Computed values

When HfSi2 (Cmcm) is measured, the volume is 16.23 Å³/atom (diffraction). We ran PET-MAD-S 1.6 (machine-learned potential) on C49 hafnium disilicide and found that its cell volume per atom is 16 Å^3/atom.
When a neutral Sn interstitial (Snᵢ) in Mg₂SnSiN₄ (space group I-4) (32-atom cell, from the pure elements) is calculated with r2SCAN meta-GGA (remark: doubtful: it includes the strain energy of another functional's geometry), the E_f is 8.6 eV.
We ran DFT (PBEsol) on Li₂CdSiGe₂ (space group R3m) and found that its D(E) averaged from about 0.4 eV below to about 0.4 eV above EF is 0.218 states/eV per atom.
When neutral antisite Br on the Pb sublattice (BrPb) in plumbous bromide (space group P6₃mc) (24-atom cell, Br-rich) is calculated with DFT-LDA (remark: doubtful: it includes the strain energy of another functional's geometry), the E_f is 0.7 eV.